We ran PET-MAD-S 1.6 (machine-learned potential) on ordered Ge0.5Sn2.5N4 (Pm) and found that its volume is 16 Å³/atom.
When MnZnS2 (R3m) is calculated with SevenNet-0 (machine-learned potential) (remark: not the ground state), the shear modulus (Hill average) is 20.59 GPa, the Young's modulus (Hill average) is 55.79 GPa, the elastic constant C11 is 94.26 GPa, the elastic constant C12 is 50.08 GPa, the elastic constant C13 is 45.42 GPa and the elastic constant C33 is 105.8 GPa.
We ran PET-MAD-S 1.6 (machine-learned potential) on Hf4ZrN5 (I4/mmm) (+1% biaxial strain in the (001) plane) and found that its energy relative to the unstrained cell is 4.000 meV/atom and its mean in-plane stress, positive in tension is 5.324 GPa.
We ran GGA-PBEsol on NiPtRu2Ge4 (Pm) (-1% [100] uniaxial strain) and found that its density of states within about 0.4 eV of the Fermi level is 0.439 states/eV per atom, its energy relative to the unstrained cell is 0.666 meV/atom and its uniaxial stress, positive in tension is -1.631 GPa.
We ran GGA-PBEsol on ordered Ge0.25Si0.75O2 (Pmmm) and found that its volume is 8 Å³/atom.
When CdEu (R-3m) is calculated with GGA-PBEsol, the largest spin moment on one atom is 6.713 μB.
When C15 NaPt2 (Fd-3m) is calculated with optB88-vdW, the longitudinal speed of sound in a polycrystal is 4.206 km/s, the transverse speed of sound in a polycrystal is 2.370 km/s and the elastic Debye temperature is 298.8 K.
When TaYO4 (Pbcn) is calculated with GGA-PBE, the mean electron mass is 1.06 m_e.
We ran GGA-PBEsol on trigonal NbLiO3 and found that its static permittivity is 38. Experimentally, it has a static permittivity of 28 (single crystal, 298 K, component along modulating field).
We ran r²SCAN on ordered Hf0.5Zr0.5Se2 (P21/m) (-1% [100] uniaxial strain) and found that its volume is 23 Å³/atom.
When Zn2Cd3CuO6 (P3m1) is calculated with MACE-MPA-0 (machine-learned potential), the volume is 14 Å³/atom.
When bcc Fe (Im-3m) (+1.5% biaxial strain in the (111) plane) is calculated with GGA-PBEsol, the density of states within about 0.2 eV of the Fermi level is 0.948 states/eV per atom, the mean Fermi velocity is 4.076 10⁵ m/s, the spin polarisation near the Fermi level is 44.83 %, the largest spin moment on one atom is 2.122 μB and the mean in-plane stress, positive in tension is 6.024 GPa. Measurements on unstrained Fe (Im-3m) find an ordered moment of 2.2 μB (for Fe, neutron scattering).
When NbVTiN3 (P3m1) is calculated with r²SCAN, the density is 6.712 g/cm³, the mean distance to the nearest neighbour is 2.109 Å, the lattice constant a is 2.989 Å, the lattice constant c is 7.473 Å and the mean distance from the V site to its 6 nearest neighbours is 2.084 Å.
We ran SevenNet-0 (machine-learned potential) on Co3NiSi8 (Pm-3m) (at 4 GPa) and found that its volume is 13 Å³/atom.
When WMo2NbSe8 (Pmm2) ((010) in-plane biaxial strain of +0.75%) is calculated with LDA, the density of states within about 0.4 eV of the Fermi level is 0.335 states/eV per atom.
When B2NP (Pmm2) is calculated with PBE+D3(BJ), the calculated band gap is 0.4 eV.